Calculations on Cu2ZnCl4 in I-42m with r²SCAN+rVV10 yield a computed E$_{g}$ of 1.70 eV. With DFT-HSE06, we obtain for B$_{3}$LaO$_{6}$ in Cc, no. 9 a computed E$_{g}$ of 7.23 eV. With DFT-r2SCAN, we obtain for LaMo$_{4}$O$_{12}$ in Im-3m, no. 229 (nonmagnetic calculation) a computed E$_{g}$ of 0.00 eV. Calculations on MgMnO2 in P4/mmm with r²SCAN+U yield a computed E$_{g}$ of 2.51 eV. With DFT-HSE06, we obtain for AsBiMg$_{2}$O$_{6}$ in Cmcm, no. 63 a computed E$_{g}$ of 4.85 eV. With DFT-HSE06, we obtain for Li$_{5}$SbSnZn in P-6m2, no. 187 a computed E$_{g}$ of 0.00 eV. Calculations on β-Cl$_{3}$Ti with rev-vdW-DF2 yield a computed E$_{g}$ of 0.00 eV. With DD-r²SCANH with spin-orbit coupling, we obtain for rhombohedral AlBiO$_{3}$ in R3c, no. 161 a computed E$_{g}$ of 4.27 eV. Calculations on As$_{2}$KPd$_{2}$ in I4/mmm, no. 139 with DFT-r2SCAN yield a computed E$_{g}$ of 0.00 eV. Calculations on LuPPd in Pnma, no. 62 with DFT-r2SCAN yield a computed E$_{g}$ of 0.00 eV. Calculations on GeHfO$_{4}$ in I4$_{1}$/a, no. 88 with HSE06+D3 yield a computed E$_{g}$ of 6.35 eV. Calculations on Cu$_{2}$NiO$_{3}$ in C2/m, no. 12 with r²SCAN+U yield a computed E$_{g}$ of 1.16 eV. Experimentally, Au2K2P2Se6 (C2/m) has a band gap of 1.93 eV (powder, 295 K, diffuse reflectance absorption edge). With DFT-HSE06, we obtain for Au$_{2}$K$_{2}$P$_{2}$Se$_{6}$ in C2/m, no. 12 a computed E$_{g}$ of 1.76 eV. With r²SCAN+rVV10, we obtain for O$_{3}$RaS$_{2}$Si$_{2}$ in Cmc2$_{1}$, no. 36 a computed E$_{g}$ of 4.00 eV. Calculations on Zn3SeO6 in R3 with DD-r²SCANH with spin-orbit coupling yield a computed E$_{g}$ of 3.59 eV. With DFT-HSE06, we obtain for F$_{6}$IK in Pmn2$_{1}$, no. 31 a computed E$_{g}$ of 5.97 eV.